TaNb4N5 (Cm) (+1.5% biaxial strain in the (001) plane) was studied in DFT-PBEsol, where its V/N equals 10.9 A^3/atom.
GeRh (P63mc) was studied in DFT-PBEsol, where its calculated E_gap equals 0.00 eV. When GeRh (P213) is measured, the band gap is 0 eV (a metal, no gap).